First-principles data

Calculations on Ba3HfTi2O9 (Pmm2) with WC yield a computed E$_{g}$ (direct) of 2.487 eV.

With HSE06@PBE, we obtain for Ge1 Mg2 O6 Sn1 (#146) (+1% biaxial strain in the (11-20) plane) a computed E$_{g}$ (direct) of 3.768 eV.

In experiments on unstrained LiInTe2 (tetragonal, I-42d), the band gap is 1.5 eV (direct). Calculations on chalcopyrite LiInTe$_{2}$ (#122) (+1.5% biaxial strain in the (001) plane) with HSE06 yield a computed E$_{g}$ (direct) of 2.100 eV.

Experimentally, GaAlO3 (alloy, R-3c) has a band gap of 6.45 eV (film, XPS energy-loss onset). Calculations on GaAlO3 (R3c) (+0.5% biaxial strain in the (0001) plane) with PBE yield a computed E$_{g}$ (direct) of 4.288 eV.

Calculations on LiAgCl2 (R-3m) (-3% uniaxial strain along [0001], other dimensions held) with r²SCAN yield a computed E$_{g}$ (direct) of 3.681 eV.

Measurements on unstrained SiC (cubic, F-43m) find a smallest direct gap of 6.0 eV (300 K). With PBE0@PBE, we obtain for 4H-SiC (#186) (+2.4% uniaxial strain along [1-100], other dimensions held) a computed E$_{g}$ (direct) of 4.982 eV.

Calculations on Al1 O3 Y1 (#74) with GW (G₀W₀@PBE) yield a computed E$_{g}$ (direct) of 6.370 eV.

Calculations on Mg1 Pb2 S2 Se1 (#164) with PBE yield a computed E$_{g}$ (direct) of 0.795 eV.